Calculated properties

Compound, Symmetry, Functional, Average volume per atom [Å³ per atom], lab value
Fr₂CuBrCl₃, #107, r2SCAN+rVV10, 31.8, -
KBeScSe₃, #63, r2SCAN meta-GGA, 24.2, -
Pd₇Te, #225, r2SCAN meta-GGA, 15.7, -
Th₆BSe₃S₂, #12, r2SCAN meta-GGA, 24.8, -
Rb₃NdTm₂Se₆, #12, r2SCAN+rVV10, 30.2, -
Ag₃Ge₄Te₈, #12, r2SCAN+rVV10, 25.9, -
TiFeRuGe, F-43m, r2SCAN meta-GGA, 12.9, -
Cu₃Ga₄, #12, r2SCAN meta-GGA, 15.0, -
Rh₃Ir₇, #12, r2SCAN meta-GGA, 14.1, -
KBaVS₄, #11, r2SCAN+rVV10, 27.3, -
Ni₁₅O₁₆, #166, r2SCAN+U, 9.3, -
Ba₄GaN, #12, r2SCAN+rVV10, 37.2, -
RbK₃Mg₂Ge₂, #6, r2SCAN meta-GGA, 35.9, -
vanadium(V) oxyfluoride, #19, r2SCAN+rVV10, 11.7, "VOF3 (P21/c): volume = 13.02 Å³/atom (183 K, diffraction)"
cubic Yb₄As₃, -, r2SCAN+rVV10, 23.5, Yb4As3 (R3c): volume = 24.48 Å³/atom (diffraction)
Zr₃NbRu₂, #123, r2SCAN meta-GGA, 18.3, -
ordered Hf₀.₅Ti₀.₅Zn, #123, r2SCAN meta-GGA, 16.7, -
Y3In3HfTe8, R-3m, r2SCAN+rVV10, 34.0, -
ScHfPSe, #160, r2SCAN meta-GGA, 19.3, -
Hf2ZrInC, P4/mmm, r2SCAN meta-GGA, 18.5, -
Ca₂Rh₅ZnSi₂, #127, r2SCAN meta-GGA, 15.7, -
C₁₂H₁₁ClO, #9, r2SCAN+rVV10, 9.3, -
YPtSn, #189, r2SCAN meta-GGA, 21.6, -
CsCeHgS₃, #63, r2SCAN+rVV10, 29.8, -